Calculated properties

Calculations on InGaSc2O6 (#146) with SevenNet-l3i5 (machine-learned potential) yield a volume of 11.8 Å³/atom.
Calculations on Zr2CN(110) (#123) (9.2 Å film) with DFT (PBEsol) yield an E_surf of 1.63 J/m^2.
Calculations on NbMoSe4 (#187) with DFT (PBE) yield a DOS within ~0.4 eV of E_F of 0.397 states/eV per atom.
With DFT (PBEsol), we obtain for TaB2 (#65) a density of 12.39 g/cm^3, an average nearest-neighbour interatomic distance of 1.994 Å and an average nearest-neighbor distance around Ta (CN = 12) of 2.425 Å. In experiments on TaB2 (P6/mmm), the density is 12.6 g/cm³ (298 K).
With rev-vdW-DF2, we obtain for a neutral W-on-Mo antisite in WMoTe4 (P-6m2) (24-atom cell) an average outward breathing displacement of the defect's nearest neighbours of 0.003 Å and a displacement d_max of the most displaced host atom of 0.004 Å.
Calculations on a (111)-oriented slab of Rb2S (about 9 Å thick, with Cs for the outermost Rb) with HSE06@PBE yield a calculated band gap E_g of 2.35 eV.
Calculations on a free-standing 2D crystal of β-InSe (2 layers) with HSE06@PBE yield an EA of 4.31 eV. In the lab, InSe (layered, R3m) shows an electron affinity of 4.45 eV (few layers).
Calculations on a neutral yttrium monovacancy in pyrochlore Y2Mn2O7 (44-atom cell) with DFT (PBE) yield a total spin magnetic moment of the cell of 21 μB and a largest single-site spin moment (m_max) of 2.374 μB.
With DFT (PBEsol), we obtain for In substituting for Zn in Mg3ZnS4 (P-6m2) (1 in 4) a substitution energy of 0.89 eV.
With DFT (PBEsol), we obtain for NiAl2 (P-3m1) a lattice parameter a of 2.781 Å and a lattice parameter c of 6.052 Å.
Calculations on ZrGa3(100) (#139) (3.9 Å film) with DFT (PBEsol) yield an E_surf of 1.66 J/m^2.
With optB86b-vdW, we obtain for a sheet of Ga2TeSe (P-3m1) (1 layer) an effective mass of electrons of 0.15 m_0.
With HSE06 hybrid DFT, we obtain for Ga3PAsSb(11-20) (#156) (8.2 Å film) an ionization potential (IP) of 5.29 eV.
Calculations on a neutral molybdenum monovacancy in WMo2Si6 (#21) (36-atom cell, from the pure elements) with DFT-LDA (remark: doubtful: it includes the strain energy of another functional's geometry) yield a defect formation enthalpy ΔH_f of 3.10 eV.
Calculations on WMo2(010) (#12) (6.6 Å film) with DFT (PBEsol) yield a DOS within ~0.2 eV of E_F of 0.986 states/eV per atom.
With DFT (PBEsol), we obtain for TiNbO4 (#119) a DOS within ~0.2 eV of E_F of 0.586 states/eV per atom, a spin polarisation in the vicinity of the Fermi level of 53.90 % and a largest single-site spin moment (m_max) of 0.384 μB.